Simulation summary

When MgSiO3 (R-3) is measured, the highest zone-centre phonon is 802 cm⁻¹ (powder, 293 K, Raman spectroscopy). DFT (r2SCAN) gives MgSiO3 (magnesium metasilicate) (No. 15) (remark: without LO-TO splitting) a top zone-centre optical mode of 1181 cm-1.